First-principles data

Ba2TiVO6 (#139)
functional: r²SCAN+U
largest spin moment within a sphere: 0.78 μB

Ce3Au2Sb3 (#194)
functional: r²SCAN+rVV10
largest spin moment within a sphere: 1.07 μB

LaFeCuC (#129)
functional: r²SCAN
largest spin moment within a sphere: 1.36 μB

HfZr2Fe3 (P4/mmm)
functional: r²SCAN
largest spin moment within a sphere: 1.38 μB

hematophanite (Pb4Fe3O8Cl)
functional: r²SCAN+U
largest spin moment within a sphere: 3.88 μB
experiment: ordered moment 3.94 μB (for Fe, 10 K, neutron powder diffraction)

CaAgMgF6 (#102)
functional: r²SCAN
largest spin moment within a sphere: 0.60 μB
best other order less best altermagnet: -6.8 meV per magnetic atom

VCoAs (#62)
functional: r²SCAN
largest spin moment within a sphere: 1.70 μB
best other order less best altermagnet: -79 meV per magnetic atom

Rb2ReBr2Cl4 (I4/mmm)
functional: r²SCAN+rVV10
largest spin moment within a sphere: 1.82 μB